Simulation summary

Measurements on Al1 O4 W1 (C2/m) find a volume of 9.78 Å³/atom (diffraction). Al1 O4 W1 (C2/m) was studied in TM, where its volume equals 10 Å³/atom.
Fe4 Ge3 Si1 (Im$\bar{3}$m) was studied in vdW-DF2, where its volume equals 13 Å³/atom.
Within r2SCAN, Cr1 F6 Y1 (R$\bar{3}$) (lattice fixed to that of BiCrF$_6$) is found to have a lowest optical phonon at the zone centre (negative if imaginary) of 109.9 cm⁻¹.
Within LDA, Pb3 S4 Sn1 (C2/m) ((001) in-plane biaxial strain of +0.75%) is found to have a computed band gap of 0.0 eV.